Calculated properties

Crystal & Space group & Method & Remark & Result & experimental value \\
\hline
YRh2 & Fd-3m & vdW-DF-cx & - & mean atomic volume 17.2 Å³ per atom & volume = 17.49 Å³/atom (diffraction) \\
c-trizirconium tetranitride & I$\bar{4}$3d, #220 & rev-vdW-DF2 & - & cell length a 6.748 Å & a = 6.74 Å (powder) \\
GdVO4 & I41/amd & LDA & - & mean atomic volume 13.1 Å³ per atom & volume = 13.86 Å³/atom (293 K, diffraction) \\
RbFeMo2O8 & P-3m1 & vdW-DF-cx & - & ΔH$_f$ -1.91 eV/atom & - \\
sphene (calcium titanosilicate) & C2/c, #15 & PBEsol & - & ΔH$_f$ -3.13 eV/atom & CaTiSiO5 (titanite, P21/c): formation enthalpy = -2603 kJ/mol (298 K) \\
BiSeI & Pnma & r2SCAN0 & - & ΔH$_f$ -0.49 eV/atom & formation enthalpy = -103 kJ/mol, or -0.355 eV per atom (at 298 K, by electromotive force measurements) \\
hexagonal AlTi$_4$N$_3$ (aluminum titanium nitride) & P6$_3$/mmc, #194 & HSE06 & - & elastic stiffness constant C$_{33}$ 409 GPa; elastic stiffness constant C$_{44}$ 177 GPa; elastic stiffness constant C$_{66}$ 169 GPa & - \\
paramelaconite (Cu$_4$O$_3$) & - & revTPSS & in its own antiferromagnetic order & magnetic moment per atom 0.00 Bohr magnetons per atom & - \\
zinc-blende GaAs & F-43m & LDA & - & zone-center TO phonon frequency 269 cm⁻¹ & zone-centre TO phonon = 269 cm⁻¹ (300 K, Raman) \\
orthorhombic Ruddlesden–Popper La-4310 & Cmce, #64 & HSE06 & - & ΔH$_f$ -2.59 eV/atom & - \\
orthorhombic In$_4$Ba$_5$Te$_4$S$_7$ & Imm2, #44 & revPBE+D3 & - & cell length a 4.373 Å; unit-cell parameter b 38.804 Å; unit-cell parameter c 7.288 Å & a = 4.376, b = 39.11, c = 7.345 Å (293 K, diffraction, on the paper's own axes) \\
trigonal Ni$_{31}$Si$_{12}$ (nickel silicide) & P321, #150 & BEEF-vdW & - & spin contribution to the Ni magnetic moment 0.00 μ_B & - \\